Simulation summary

With r2SCAN+rVV10, we obtain for AlB2N3 (Cm) (under uniaxial strain of -2% in the [100] direction) a longest distance from Al to its first shell of neighbours of 1.898 Å and a mean transverse strain of 0.143 %.
Calculations on RbHCl2 (I4/mcm) with DFT-r2SCAN yield a mean electron mass of 0.43 electron masses.
Calculations on PdCd (Pmma) with DFT-HSE06 yield a density of states within about 0.4 eV of the Fermi level of 0.259 states/eV per atom.
With DFT-HSE06, we obtain for Y3LuB4 (Cm) a density of states within about 0.4 eV of the Fermi level of 0.488 states/eV per atom.
With PET-OMAD-S (machine-learned potential), we obtain for TiGe (P4/mmm) (remark: doubtful: it relaxed to a cell whose proportions differ from the given one's by over 8%) a volume of 17 Å³ per atom.
With DFT-PBEsol, we obtain for In2Ga3P3Bi2 (R3m) a bulk modulus of 55 GPa.
Calculations on ZrGa2 (P6/mmm) with MACE-MPA-0 (machine-learned potential) (remark: without LO-TO splitting) yield a top optical phonon of 292 cm⁻¹.
With DFT-r2SCAN, we obtain for In2AlAsSb2 (I-4m2) (+4.5% biaxial strain in the (001) plane, other dimensions held) an energy relative to the unstrained cell of 40.70 meV/atom and a mean in-plane stress, positive in tension of 4.195 GPa.
With DFT-HSE06, we obtain for Sc3Ru2Ga (P4/mmm) (remark: without LO-TO splitting) a top optical phonon of 324 cm⁻¹.
With PET-OMat-S (machine-learned potential), we obtain for Zn2Hg2SeTe3 (Pmm2) a bulk modulus of 39 GPa.
With DFT-r2SCAN, we obtain for HgO2 (Pa-3) a volume of 14 Å³ per atom. Measurements on HgO2 (Pbca) find a volume of 14.62 Å³/atom (diffraction).
Calculations on ordered AlP0.4As0.4Sb0.2 (Imm2) with M06-2X yield a calculated smallest direct gap of 3.780 eV.
With DFT-PBEsol, we obtain for Mg2TaN3 (C2/m) an energy of formation of -1.2 eV per atom.
Calculations on GaAl2BN4 (I-42m) with vdW-DF2 yield a volume of 10 Å³ per atom.
With DFT-PBEsol, we obtain for Ti3Cu2Al (P4/mmm) a resistivity at 300 K of 29 μΩ cm.
With DFT-r2SCAN, we obtain for wurtzite boron monophosphide (P63mc) (under uniaxial strain of -2.4% in the [0001] direction) a mean transverse strain of 0.111 %.
Calculations on LaNiGe2Sn (I4mm) with DFT-HSE06 yield a lowest optical phonon at the zone centre (negative if imaginary) of 84.63 cm⁻¹.
Calculations on NbTa2Ge2Si4 (C222) with DFT-r2SCAN yield a density of states within about 0.2 eV of the Fermi level of 0.342 states/eV per atom.
Calculations on Zr2TiAu (P4/mmm) with DFT-r2SCAN yield a calculated band gap of 0.0 eV.
With DFT-r2SCAN, we obtain for CdPbSe2 (Pmc21) a hole mass (harmonic mean over directions) of 0.608 m_e.
Calculations on B2 IrAl (Pm-3m) (under uniaxial strain of -0.75% in the [001] direction) with PET-OMat-S (machine-learned potential) yield a lowest optical phonon at the zone centre (negative if imaginary) of 279.6 cm⁻¹.
With SevenNet-l3i5 (machine-learned potential), we obtain for LaSc4 (I4/mmm) (+2.4% uniaxial deformation along [001], cell otherwise fixed) a lowest optical phonon at the zone centre (negative if imaginary) of 57.88 cm⁻¹.
Calculations on BaLi2AlS4 (I222) with DFT-r2SCAN (remark: doubtful) yield an electron-phonon coupling constant λ of 1.154 and an electrons' mean free path at 300 K of 1.406 nm.
Calculations on RbBaCO3F (P-6m2) with DFT-r2SCAN yield a density of 3.751 g/cm³, a mean distance to the nearest neighbour of 1.912 Å, a lattice constant a of 5.526 Å, a lattice constant c of 5.052 Å and a mean distance from the Ba site to its 8 nearest neighbours of 2.716 Å.
With TASK, we obtain for Mg2CdSe2Te (Cmc21) (under uniaxial strain of -3% in the [100] direction) a calculated band gap of 3.6 eV.
Calculations on Ga5P4Bi (R3m) with r2SCAN+SOC yield an energy of formation of -0.3 eV per atom.
Calculations on MgHfZnGa (Pmmm) (on the lattice of MgTiZnGa) with DFT-HSE06 yield a lowest optical phonon at the zone centre (negative if imaginary) of 137.9 cm⁻¹.
With DFT-HSE06, we obtain for WNi3 (Pm-3m) an energy of formation of 0.3 eV per atom.
With DFT-PBEsol, we obtain for Cs3ClBr2 (P-3m1) a bulk modulus of 13 GPa.
With AM05, we obtain for LiZnN (F-43m) (remark: without LO-TO splitting) a top optical phonon of 527 cm⁻¹.
Calculations on LiGaSSe (Cm) with rVV10 yield a calculated band gap of 0.6 eV.
With DFT-PBEsol, we obtain for Ni2Ag2SnSb (P4mm) (lattice parameters set to Ag2Au2SnSb values) a lowest optical phonon at the zone centre (negative if imaginary) of -60.75 cm⁻¹.